cubic SnN2 in Pa-3, no. 205, H_i (q = 0) center, simulation box of 24 atoms; HSE06; theoretical largest energy gap near the Fermi level: 1.300 eV; theoretical E_gap (HOMO-LUMO): 0.000 eV
orthorhombic CdS in Pmmn, no. 59; sX-LDA; theoretical largest energy gap near the Fermi level: 1.748 eV; theoretical E_gap (HOMO-LUMO): 1.748 eV [experiment: CdS (P63mc): band gap 2.4 eV (295 K)]
orthorhombic La3AlO6 in Cmc21, no. 36, H_O center (site 3 of 4), substituted fraction x = 1/24; RS-DDH; theoretical largest energy gap near the Fermi level: 4.331 eV; theoretical E_gap (HOMO-LUMO): 1.939 eV; net magnetic moment of the simulation cell (spin only): 1 μ_B; maximum atom-resolved spin moment: 0.048 μ_B
Cu2ZnSnS4 in I-42m; BLYP (remark: doubtful); theoretical largest energy gap near the Fermi level: 0.463 eV
thortveitite-type Sc2Si2O7, Ti_Si center, substituted fraction x = 1/8; r2SCAN+D3(BJ); theoretical largest energy gap near the Fermi level: 4.732 eV; theoretical E_gap (HOMO-LUMO): 4.732 eV
tetragonal Ba3In2O6 in I4/mmm, no. 139, Cs_Ba center (22-fold site), substituted fraction x = 1/9; HSE06; theoretical largest energy gap near the Fermi level: 1.773 eV; theoretical E_gap (HOMO-LUMO): 0.000 eV; net magnetic moment of the simulation cell (spin only): 1 μ_B; maximum atom-resolved spin moment: 0.375 μ_B [experiment: undoped Ba3In2O6 (tetragonal, I4/mmm): band gap 2.8 eV (powder)]
tetragonal AgAl3As2Se2 in P-4m2, no. 115, Ge_As center, substituted fraction x = 1/8; PBEsol; theoretical largest energy gap near the Fermi level: 0.814 eV; theoretical E_gap (HOMO-LUMO): 0.000 eV
Sr4Hf3TiO12 in P-1, neutral O vacancy (site 1 of 6), 40-atom cell; DD-RSH-CAM; theoretical largest energy gap near the Fermi level: 3.888 eV; theoretical E_gap (HOMO-LUMO): 1.775 eV
cubic Na2LiRhH6 in Fm-3m, no. 225, V_Li (q = 0) center, simulation box of 40 atoms; DD-PBE0; theoretical largest energy gap near the Fermi level: 3.266 eV; theoretical E_gap (HOMO-LUMO): 0.000 eV; net magnetic moment of the simulation cell (spin only): 1 μ_B; maximum atom-resolved spin moment: 0.070 μ_B
CuP2O4H4 in P21/c, neutral O vacancy (site 2 of 2), 44-atom cell; r2SCAN+D4; theoretical largest energy gap near the Fermi level: 2.456 eV; theoretical E_gap (HOMO-LUMO): 1.113 eV
SrPSe3 in P21/c, Te substituting for Se (site 2 of 3), 1 in 24; HSE06; theoretical largest energy gap near the Fermi level: 3.143 eV; theoretical E_gap (HOMO-LUMO): 3.143 eV
Rb4AuBr3 in Cmmm, neutral Rb vacancy (next to 1 Au and 5 Br), 32-atom cell; AM05; theoretical largest energy gap near the Fermi level: 3.540 eV; theoretical E_gap (HOMO-LUMO): 0.017 eV
rhombohedral MgCN2 in R-3m, no. 166, Te_Mg center, substituted fraction x = 1/8; DSH; theoretical largest energy gap near the Fermi level: 3.781 eV; theoretical E_gap (HOMO-LUMO): 3.781 eV
monoclinic ordered HfS0.5Se1.5 in P2/m, no. 10, Br_S center, substituted fraction x = 1/4; r2SCAN+D3(BJ)-ATM; theoretical largest energy gap near the Fermi level: 0.977 eV; theoretical E_gap (HOMO-LUMO): 0.000 eV [experiment: undoped HfS0.5Se1.5 (alloy, P-3m1): band gap 1.35 eV (300 K, optical absorption edge)]
Bi2O3 in Pbcn, Ge substituting for Bi, 6.25% Ge; PBEsol; theoretical largest energy gap near the Fermi level: 1.791 eV; theoretical E_gap (HOMO-LUMO): 0.000 eV [experiment: undoped Bi2O3 (α, monoclinic, P21/c): band gap 2.85 eV]
triclinic MgPb7Se8 in P-1, no. 2; HSE06; theoretical largest energy gap near the Fermi level: 0.983 eV; theoretical E_gap (HOMO-LUMO): 0.983 eV
α-UO3 in P-3m1, no. 164, Cl_O center (2-fold site), substituted fraction x = 1/27; HSE06 (remark: doubtful: the cells may differ in a second way, such as a distortion that only some of them made, so their differences needn't come from the stated change); theoretical largest energy gap near the Fermi level: 1.561 eV; theoretical E_gap (HOMO-LUMO): 1.561 eV [experiment: UO3 (P-3m1): band gap 2.26 eV (film, UV-vis spectroscopy)]
triclinic Fe3Al2Si3 in P-1, no. 2; HSE06; theoretical largest energy gap near the Fermi level: 0.989 eV; theoretical E_gap (HOMO-LUMO): 0.989 eV [experiment: band gap 0.18 eV (polycrystal, Arrhenius plot of resistivity)]
tetragonal Ca4Bi2O in I4/mmm, no. 139, Se_Bi center, substituted fraction x = 1/10; r2SCAN; theoretical largest energy gap near the Fermi level: 1.339 eV; theoretical E_gap (HOMO-LUMO): 0.000 eV
monoclinic Pb5SSe2Te2 in Cm, no. 8; HSE06 (remark: doubtful: the k-mesh, or the interpolation on it, may be too coarse); theoretical largest energy gap near the Fermi level: 1.231 eV; theoretical E_gap (HOMO-LUMO): 1.231 eV
monoclinic NbVCo2Ge2 in Pm, no. 6, neutral vanadium-on-niobium antisite defect (site 4 of 4), simulation box of 48 atoms; HSE06; theoretical largest energy gap near the Fermi level: 1.515 eV; theoretical E_gap (HOMO-LUMO): 1.515 eV
orthorhombic BaScAuSe3 in Cmcm, no. 63, Pb_Ba center, substituted fraction x = 1/6; DD-RSH-CAM+SOC; theoretical largest energy gap near the Fermi level: 1.306 eV; theoretical E_gap (HOMO-LUMO): 1.306 eV
monoclinic BaSrTiSe4 in P21/m, no. 11, V_Ti (q = 0) center, simulation box of 28 atoms; HSE06; theoretical largest energy gap near the Fermi level: 2.306 eV; theoretical E_gap (HOMO-LUMO): 2.306 eV
Cs2TiF6 in Fm-3m; HSE06; theoretical largest energy gap near the Fermi level: 7.334 eV; theoretical E_gap (HOMO-LUMO): 7.334 eV
alpha-TcCl3; DD-PBE0; theoretical largest energy gap near the Fermi level: 1.789 eV; theoretical E_gap (HOMO-LUMO): 1.789 eV
monoclinic Pb8S6SeTe in P2/m, no. 10; DD-RSH-CAM; theoretical largest energy gap near the Fermi level: 0.530 eV; theoretical E_gap (HOMO-LUMO): 0.530 eV
ZnAl2Se4 in I41/amd; HSE06; theoretical largest energy gap near the Fermi level: 2.494 eV; theoretical E_gap (HOMO-LUMO): 2.494 eV [experiment: ZnAl2Se4 (phase not stated): band gap 3.68 eV (single crystal, 10 K, direct, A exciton series limit, E||c, excitonic reflection spectra)]
Na2LiTaS4 in P-42m, Zr substituting for Ta, 1 in 4; DSH; theoretical largest energy gap near the Fermi level: 3.939 eV; theoretical E_gap (HOMO-LUMO): 1.969 eV; net magnetic moment of the simulation cell (spin only): 1 μ_B; maximum atom-resolved spin moment: 0.187 μ_B
monoclinic MgGaAlO4 in Cm, no. 8; HSE06; theoretical largest energy gap near the Fermi level: 5.430 eV; theoretical E_gap (HOMO-LUMO): 5.430 eV
monoclinic Al2SnWO8 in Cm, no. 8; HSE06; theoretical largest energy gap near the Fermi level: 3.471 eV; theoretical E_gap (HOMO-LUMO): 3.471 eV
orthorhombic Mg2TiSiN4 in Pmn21, no. 31; HSE06; theoretical largest energy gap near the Fermi level: 4.013 eV; theoretical E_gap (HOMO-LUMO): 4.013 eV
CaWO4 in C2/c, Hf substituting for Ca, 1 in 4; HSE06; theoretical largest energy gap near the Fermi level: 2.937 eV; theoretical E_gap (HOMO-LUMO): 0.444 eV; net magnetic moment of the simulation cell (spin only): 2 μ_B; maximum atom-resolved spin moment: 0.794 μ_B